Simulation summary

compound & symmetry & case & observed & theory & result \\
\hline
orthorhombic ZnSiP2 (zinc silicon phosphide) & Fdd2 & - & ZnSiP2 (I-42d): density 3.39 g/cm³ (X-ray) & PBE & unit-cell edge length a 7.669 Å; b lattice parameter 7.672 Å; c 10.53 Å; calculated density 3.331 g/cm³; mean nearest-neighbor separation 2.299 Å \\
orthorhombic AuLa & Cmcm & +1% equibiaxial strain in (001) & AuLa (Cmcm): a = 3.95, b = 11.2, c = 4.78 Å (on the paper's own axes) & r2SCAN & unit-cell edge length a 4.027 Å; b lattice parameter 11.66 Å; c 4.762 Å; calculated density 9.980 g/cm³; mean nearest-neighbor separation 3.148 Å; shortest bond length from La to its first coordination sphere 3.168 Å \\
titanium dioxide-II & - & - & a = 4.531, b = 5.501, c = 4.906 Å (powder, on the paper's own axes), density 4350 kg/m³ (α-PbO2 type, theoretical density from unit cell) & PBEsol & unit-cell edge length a 4.541 Å; b lattice parameter 5.498 Å; c 4.886 Å; calculated density 4.349 g/cm³; mean nearest-neighbor separation 1.871 Å \\
SrAs2O6 & P-31m & at 2 GPa & SrAs2O6 (PbSb2O6 type, P-31m) at ambient pressure: a = 4.85, c = 5.41 Å & LDA & unit-cell edge length a 4.852 Å; c 5.310 Å; calculated density 5.114 g/cm³; mean nearest-neighbor separation 1.906 Å; shortest bond length from Sr to its first coordination sphere 2.458 Å; first-shell Sr bond distance (max.) 2.458 Å \\
rhombohedral BaFe2O6Ti & R3 & +1% axial strain in the [0001] direction & - & r2SCAN & unit-cell edge length a 5.331 Å; c 14.44 Å; calculated density 5.507 g/cm³; mean nearest-neighbor separation 2.013 Å; shortest bond length from O to its first coordination sphere 1.922 Å; first-shell O bond distance (max.) 2.197 Å \\
CdTe5 & Pmna & -0.5% uniaxial strain along [010] & - & PBE+D3(BJ) & unit-cell edge length a 7.903 Å; b lattice parameter 6.087 Å; c 7.680 Å; calculated density 6.746 g/cm³; mean nearest-neighbor separation 3.006 Å; shortest bond length from Cd to its first coordination sphere 3.043 Å \\
orthorhombic LiO4PdV & Imma & - & - & PBE+U & unit-cell edge length a 5.603 Å; b lattice parameter 5.641 Å; c 12.22 Å \\
tetragonal Pb2ZrTiO6 (PZT 50/50) & P4mm & +1.5% axial strain in the [110] direction & - & PBE & unit-cell edge length a 5.708 Å; c 4.384 Å; calculated density 7.551 g/cm³; mean nearest-neighbor separation 2.048 Å; shortest bond length from Zr to its first coordination sphere 1.973 Å; first-shell Zr bond distance (max.) 2.126 Å \\
hexagonal AsMn3Ni3P2 & P-6 & - & - & PBEsol & unit-cell edge length a 5.884 Å; c 3.427 Å; calculated density 7.722 g/cm³; mean nearest-neighbor separation 2.268 Å; shortest bond length from As to its first coordination sphere 2.263 Å; first-shell As bond distance (max.) 2.263 Å \\
rhombohedral AsNaO4V & R-3 & - & - & PBE+U & unit-cell edge length a 5.121 Å; c 27.10 Å \\
orthorhombic BaNb2O6Ta & Amm2 & - & - & LDA & unit-cell edge length a 2.928 Å; b lattice parameter 11.77 Å; c 7.298 Å; calculated density 7.924 g/cm³; mean nearest-neighbor separation 2.053 Å \\
trigonal Mo4SSe5Te2 & P3m1 & +0.8% equibiaxial strain in (0001) & - & PBE+D3(BJ) & unit-cell edge length a 3.337 Å; c 25.63 Å; calculated density 7.160 g/cm³; mean nearest-neighbor separation 2.545 Å; shortest bond length from Mo to its first coordination sphere 2.424 Å; first-shell Mo bond distance (max.) 2.706 Å \\
orthorhombic Fe9NiPdPt & Amm2 & - & - & PBEsol & unit-cell edge length a 3.633 Å; b lattice parameter 5.123 Å; c 15.38 Å; calculated density 10.01 g/cm³; mean nearest-neighbor separation 2.500 Å; shortest bond length from Fe to its first coordination sphere 2.442 Å \\
TiWSn4 & Fdd2 & +3% biaxial strain in the (001) plane & - & PBEsol & unit-cell edge length a 5.709 Å; b lattice parameter 9.842 Å; c 18.48 Å; calculated density 9.039 g/cm³; mean nearest-neighbor separation 2.841 Å; shortest bond length from W to its first coordination sphere 2.811 Å \\
monoclinic I3La5Si5 & C2/m & -2% equibiaxial strain in (001) & - & PBEsol & unit-cell edge length a 23.36 Å; b lattice parameter 4.114 Å; c 15.93 Å; calculated density 5.620 g/cm³; mean nearest-neighbor separation 2.838 Å; shortest bond length from Si to its first coordination sphere 2.352 Å \\
monoclinic Nb2O8TaTi & Pm & +2.4% equibiaxial strain in (010) & - & PBE & unit-cell edge length a 4.978 Å; b lattice parameter 2.925 Å; c 9.979 Å; calculated density 6.203 g/cm³; mean nearest-neighbor separation 1.990 Å; shortest bond length from O to its first coordination sphere 1.925 Å \\
nitratine (sodium nitrate) & R-3c & -2% equibiaxial strain in (0001) & unstrained NaNO3 (R-3c): density 2260 kg/m³ (solid); unstrained NaNO3 (soda niter (calcite type), R-3c): a = 5.07, c = 16.829 Å (298 K, X-ray diffraction) & PBE & unit-cell edge length a 5.060 Å; c 17.43 Å; calculated density 2.191 g/cm³; mean nearest-neighbor separation 1.497 Å; shortest bond length from N to its first coordination sphere 1.267 Å; first-shell N bond distance (max.) 1.267 Å \\
trigonal HgSe3Sn & P3m1 & +3.6% axial strain in the [11-20] direction & - & PBE+D3(BJ) & unit-cell edge length a 3.990 Å; c 9.056 Å; calculated density 7.242 g/cm³; mean nearest-neighbor separation 2.710 Å; shortest bond length from Sn to its first coordination sphere 2.727 Å; first-shell Sn bond distance (max.) 2.869 Å \\
monoclinic N2OZr2 & P2_1/m & +3% equibiaxial strain in (001) & - & PBE & unit-cell edge length a 4.452 Å; b lattice parameter 3.582 Å; c 8.604 Å; calculated density 5.608 g/cm³; mean nearest-neighbor separation 2.119 Å; shortest bond length from Zr to its first coordination sphere 2.050 Å \\
monoclinic Bi2Ge2Te5 & Cm & +1% equibiaxial strain in (010) & unstrained Bi2Ge2Te5 (trigonal, P-3m1): density 7.17 g/cm³ (293 K, from X-ray cell) & PBEsol & unit-cell edge length a 13.69 Å; b lattice parameter 6.092 Å; c 9.661 Å; calculated density 6.945 g/cm³; mean nearest-neighbor separation 2.873 Å; shortest bond length from Te to its first coordination sphere 2.740 Å \\
tetragonal Ga2PSb & P-4m2 & ordering with P-4m2 symmetry, 33% of pairs unlike & - & r2SCAN & unit-cell edge length a 4.097 Å; c 23.15 Å; calculated density 4.995 g/cm³; mean nearest-neighbor separation 2.488 Å \\
berlinite aluminum phosphate & P3_221 & at 20 gigapascals & AlPO4 (berlinite (α-quartz type), P3121) at ambient pressure: a = 4.942, c = 10.97 Å (298 K, X-ray diffraction); AlPO4 (berlinite, P3121) at ambient pressure: density 2.618 g/cm³ (calculated from X-ray cell) & PBE & unit-cell edge length a 4.426 Å; c 10.51 Å; calculated density 3.407 g/cm³; mean nearest-neighbor separation 1.571 Å; shortest bond length from O to its first coordination sphere 1.538 Å; first-shell O bond distance (max.) 1.541 Å \\
rhombohedral GeSi2Sn & R3m & - & - & PBEsol & unit-cell edge length a 4.065 Å; c 20.12 Å; calculated density 4.282 g/cm³; mean nearest-neighbor separation 2.450 Å \\
Mg3CdTe4 & P-43m & - & - & PBE & unit-cell edge length a 6.535 Å; calculated density 4.140 g/cm³; mean nearest-neighbor separation 2.824 Å \\